Simulation summary

Crystal & Symmetry & System & experimental value & Theory & Calculated direct gap Eg,dir [eV] \\
\hline
PbSc2B2S7 & R32 & - & - & HSE03 & 2.976 \\
ordered Hf0.5Zr0.5SiO4 & I-4m2 & at 6 GPa & - & HSE06@PBE & 7.568 \\
CuO4V & Imma & +2% axial strain in the [001] direction & - & GGA-PBE & 0.642 \\
ferroelectric LiNbO3 & R3c & -3% biaxial strain in the (0001) plane & unstrained LiNbO3 (R3c): smallest direct gap = 3.8 eV (single crystal, optical absorption) & HSE06@PBE & 5.532 \\
MgO6Sr2W & I4/m & - & optical gap = 3.6 eV (onset of absorption, approximate) & TPSS & 3.175 \\
Nb2O10TaV & Pm & -2.25% (001) biaxial strain & - & GGA-PBEsol & 1.800 \\
InN3ScY & P3m1 & - & - & GGA-PBEsol & 1.344 \\
Al2LaO6Y & I-42m & +1.2% axial strain in the [110] direction & - & AM05 & 3.671 \\
Cs4O6SeW & P3 & - & - & LDA & 2.248 \\
Li2BiNbO6 & R-3 & +1% biaxial strain in the (0001) plane & - & GGA-PBE & 1.474 \\
BiGe2LiO6 & P4/mmm & at 3 GPa & - & HSE06+D3(BJ) & 3.635 \\
CsRbClI & P4mm & -3.6% biaxial strain in the (001) plane & - & GW (G0W0 from LDA) & 6.260 \\
ordered Hf0.25Zr0.25Ti0.5O2 & Amm2 & - & - & HSE03 & 3.680 \\
B1 MgS & - & -1.5% uniaxial deformation along [001], cell otherwise fixed & - & GW (G0W0 from PBE) & 5.365 \\
KO8Rb2V & I-42m & - & - & GGA-PBEsol & 1.293 \\
quartz (O2Si) & P3_121 & +1% axial strain in the [0001] direction & unstrained O2Si (P42/mnm): optical gap = 8.75 eV (single crystal, 290 K, optical absorption threshold) & GGA-PBEsol & 5.971 \\